DFT results

r2SCAN meta-GGA run on beta-WB (space group Cmcm) finished: longest B bond length in the first coordination shell = 1.864 Å
revTPSS run on Pb2ZrTiO6 (space group P4/mmm) finished: hole conductivity effective mass (directional harmonic mean) = 0.414 m₀
PET-MAD-S 1.6 (machine-learned potential) run on rutile TiO2 (space group P42/mnm), +3% biaxial strain in the (001) plane finished: ΔE vs. the undeformed cell = 19.11 meV/atom, average in-plane normal stress (+ tensile, − compressive) = 9.268 GPa
RPBE run on titanium ruthenium phosphide (TiRuP) (space group P-62m), at p = 2 GPa finished: calculated bandgap = 0.0 eV [observed: TiRuP (C22 (Fe2P type), P-62m) at ambient pressure: band gap = 0 eV (a metal, no gap)]
GGA-PBE run on GeBi2Se2Te2 (space group I-4m2) finished: average volume per atom = 32 Å³/atom
GGA-PBEsol run on rhombohedral Sb (space group R-3m), -1% uniaxial strain along [11-20] (remark: without LO-TO splitting) finished: maximum zone-center phonon frequency (no LO-TO splitting) = 140 cm⁻¹ [observed: unstrained Sb (A7 (Sb-I), R-3m): highest zone-centre phonon = 149.8 cm⁻¹ (300 K, Raman spectroscopy)]
GGA-PBEsol run on Nb3Sn (niobium-tin) (space group Pm-3m) finished: electronic density of states near the Fermi level (within about 0.2 eV) = 1.029 states/eV per atom
PET-OMAD-S (machine-learned potential) run on Ca2Mg4SbBi3 (space group P3m1) finished: average volume per atom = 29 Å³/atom
GGA-PBEsol run on hafnium molybdenum nitride (HfMoN2) (space group P3m1), -2.4% (0001) biaxial strain finished: electronic density of states near the Fermi level (within about 0.4 eV) = 0.330 states/eV per atom, ΔE vs. the undeformed cell = 23.99 meV/atom, average in-plane normal stress (+ tensile, − compressive) = -15.39 GPa
CHGNet 0.3.0 (machine-learned potential) run on ZB indium phosphide, -3% (001) biaxial strain finished: ΔE vs. the undeformed cell = 5.143 meV/atom, average in-plane normal stress (+ tensile, − compressive) = -1.009 GPa
r2SCAN meta-GGA run on NiV2O6 (space group P-1) finished: largest single-site spin moment (m_max) = 1.536 Bohr magnetons
GGA-PBE run on FeCoPtNi intermetallic (space group Pmmm), +2% uniaxial strain parallel to [010] finished: calculated bandgap = 0.0 eV
GGA-PBE run on ordered Sn0.2Si0.8C (space group Cm) finished: hole conductivity effective mass (directional harmonic mean) = 0.639 m₀
GGA-PBE run on SrTiO3 (strontium titanate) (space group R3m) finished: transverse acoustic velocity vT in polycrystalline form = 3.372 km s⁻¹, Debye temperature from elastic constants = 486.0 K [observed: SrTiO3 (Pm-3m): Debye temperature = 515 K (from heat capacity below 9 K, on a single crystal); SrTiO3 (perovskite structure, Pm-3m): transverse speed of sound = 4.78 km/s (polycrystal)]
SevenNet-l3i5 (machine-learned potential) run on SiGeAs2O (space group P2_1) (remark: doubtful: it relaxed to a cell whose proportions differ from the given one's by over 8%) finished: bulk modulus K = 19 GPa
DFT-LDA run on InCuSSe (space group P3m1) finished: electronic density of states near the Fermi level (within about 0.2 eV) = 0.194 states/eV per atom, avg. Fermi velocity vF = 2.700 10⁵ m/s
GGA-PBE run on hafnium scandium boride (HfScB2) (space group Pmc2_1) finished: electronic density of states near the Fermi level (within about 0.2 eV) = 0.655 states/eV per atom
DFT-LDA run on lithium bismuth fluoride (Li2BiF5) (space group I4/m) finished: mean nearest-neighbour distance = 1.908 Å
PET-MAD-S 1.6+D3(BJ) (machine-learned potential) run on ordered In0.8Ga0.2N (space group R3m) (remark: without LO-TO splitting) finished: maximum zone-center phonon frequency (no LO-TO splitting) = 675 cm⁻¹
rev-vdW-DF2 run on HfSSe (space group P3m1), -3.6% (0001) biaxial strain, out-of-plane dimension fixed finished: frequency of the lowest Γ-point optical mode (negative values denote imaginary frequencies) = 103.8 cm⁻¹
r2SCAN meta-GGA run on ordered Ba0.5Sr0.5MnO3 (space group P-6m2), ferromagnetic (0001) planes stacked antiferromagnetically finished: average volume per atom = 13 Å³/atom
GGA-PBE run on Sc2InBN4 (space group Cm) finished: hole conductivity effective mass (directional harmonic mean) = 0.955 m₀
r2SCAN meta-GGA run on Ti5NbC3N3 (space group Cm), -0.8% uniaxial strain along [100] finished: electronic density of states near the Fermi level (within about 0.4 eV) = 0.319 states/eV per atom, ΔE vs. the undeformed cell = 1.025 meV/atom, stress along the uniaxial loading direction (positive for tension) = -3.806 GPa
MACE-MPA-0 (machine-learned potential) run on LaYN2 (space group P4/mmm) finished: frequency of the lowest Γ-point optical mode (negative values denote imaginary frequencies) = -178.3 cm⁻¹